- CrMnPt6 (P4/mmm): r2SCAN cell volume per atom 14.9 Å³ per atom
- MgIr2O6 (P4_2/mnm): PBEsol DOS near EF (about ±0.4 eV) 0.514 states/eV per atom
- Pb3Cd5S8 (P3m1): r2SCAN (remark: doubtful) me* 0.93 m0
- Ta2Pd2GeSi (Pmc2_1): PET-OMat-S (machine-learned potential) compression modulus 188 GPa
- Sn5C3Ge2 (P3m1), strained +1.12% in shear between [1-100] and [11-20]: PBEsol (remark: doubtful) DOS near EF (about ±0.2 eV) 0.172 states/eV per atom, elastic strain energy 0.395 meV/atom
- monoclinic FeNbO4 (P2/c), +2% biaxial strain in the (001) plane: PBEsol (remark: doubtful: two programs disagree under PBEsol) me* 2.60 m0
- Ni2In-type Mn2Sn, ferromagnetic (11-20) planes stacked antiferromagnetically: PBEsol net magnetic moment μ 0.00 μB per atom; vs measured: Mn2Sn (P63/mmc): saturation moment per atom = 0.9 μB
- C10H4F3NO2S (P2_1/c), under 2 GPa: HSE06+D3(BJ) cell volume per atom 10.0 Å³ per atom; vs measured: C10H4F3NO2S (P21/c) at ambient pressure: volume = 11.35 Å³/atom (120 K, diffraction)
- D019 Fe3Ga (P63/mmc), -3% biaxial strain in the (0001) plane: PBEsol maximum atom-resolved spin moment 1.984 μB, average in-plane normal stress (+ tensile, − compressive) -12.20 GPa; vs measured: unstrained Fe3Ga (Fm-3m): ordered moment = 1.5 μB (for Fe, 298 K, site A)
- Ca4HgSe5 (R-3m): mBJ computed lowest direct bandgap 2.358 eV
- Sn2TiO4 (P42/mbc), +4.5% biaxial strain in the (001) plane, other dimensions held: PET-OMat-S (machine-learned potential) elastic strain energy 18.51 meV/atom, average in-plane normal stress (+ tensile, − compressive) 4.672 GPa
- Sc2AuS (Cmcm), on the lattice of Sc2CuS: r2SCAN DOS near EF (about ±0.2 eV) 0.423 states/eV per atom
- PdSe2 (P2_1/c), (010) in-plane biaxial strain of -1%: optB88-vdW (remark: doubtful: the gap is so narrow that the bands may be crossed or inverted) computed lowest direct bandgap 0.383 eV
- Sc2Ti2Ir3 (R-3m), [1-100] axis strained uniaxially by +3%: r2SCAN cell volume per atom 17.7 Å³ per atom
- Ge3Cl4Br2 (P-3m1): HSE06 computed lowest direct bandgap 3.302 eV
- NbW2S5Se (P3m1): RPA@r2SCAN formation energy -0.76 eV/atom
- Sr3RuO6 (C2/m), [100] axis strained uniaxially by -1.5%: PBEsol net magnetic moment μ 0.20 μB per atom
- Fe3B (Pnma), [001] axis strained uniaxially by +1%: MACE-MPA-0 (machine-learned potential) elastic strain energy 0.656 meV/atom, stress along the uniaxial loading direction (positive for tension) 2.145 GPa
- TiNb6In (Amm2): MACE-MPA-0 (machine-learned potential) arithmetic mean of the Voigt and Reuss shear moduli 40.40 GPa, VRH Young's modulus 111.6 GPa, VRH Poisson's ratio 0.381, longitudinal sound speed in the polycrystalline material 5.097 km/s, vt (polycrystal) 2.234 km/s, θD from elastic constants 284.1 K
- BaYNaTe3 (Cmcm), in the unit cell of BaYAgTe3: PET-OMAD-S (machine-learned potential) compression modulus 40 GPa
- Hg3Zn3Se4Te2 (Cm), (100) in-plane biaxial strain of +0.8%: r2SCAN elastic strain energy 0.739 meV/atom, average in-plane normal stress (+ tensile, − compressive) 0.566 GPa
- Zn4Sn2SeTe5 (P3m1): HSE06 DOS near EF (about ±0.4 eV) 0.156 states/eV per atom
- NbCoCu4 (F-43m): PBEsol lowest zone-center optical phonon frequency (negative if imaginary) 79.76 cm^-1
- ScKS2O8 (C2/m): PBEsol median photon energy hν for optical transitions 10.91 eV
- Ir2RhCo4Ni (P4/mmm): MACE-MPA-0 (machine-learned potential) arithmetic mean of the Voigt and Reuss shear moduli 135.5 GPa, VRH Young's modulus 342.4 GPa, C11 377.2 GPa, C12 166.2 GPa, C13 179.9 GPa, C33 368.6 GPa
- SrHfO3 (P4mm): HSE06@PBE computed lowest direct bandgap 5.878 eV; vs measured: SrHfO3 (Pnma): band gap = 6.1 eV (film, spectroscopic ellipsometry)
- 3R-TaS2, (0001) in-plane biaxial strain of +0.5%: rev-vdW-DF2 computed band gap 0.00 eV
- SrIrRu (Imma): PBEsol θD from elastic constants 239.4 K
- YPdGa (P-62m), (0001) in-plane biaxial strain of -0.8%: r2SCAN (remark: doubtful) DOS near EF (about ±0.2 eV) 0.637 states/eV per atom, elastic strain energy 1.081 meV/atom
- LaAgTiO4 (P4/nmm), under 12 GPa: r2SCAN hole effective mass mh* harmonically averaged over directions 1.141 m0
- DyPtSb (I-4m2), [001] axis strained uniaxially by -1%: rMS-RPBEl DOS near EF (about ±0.4 eV) 1.158 states/eV per atom, maximum atom-resolved spin moment 4.706 μB
- CoPt7 (Fm-3m): r2SCAN (remark: doubtful) compression modulus 256 GPa